{"compound": "hexagonal MnTe", "measured": "band gap = 1.3 eV (roughly, an indirect gap, at liquid-helium temperature, on a bulk sample)", "method": "r2SCAN meta-GGA", "calculated band gap [eV]": 0.83}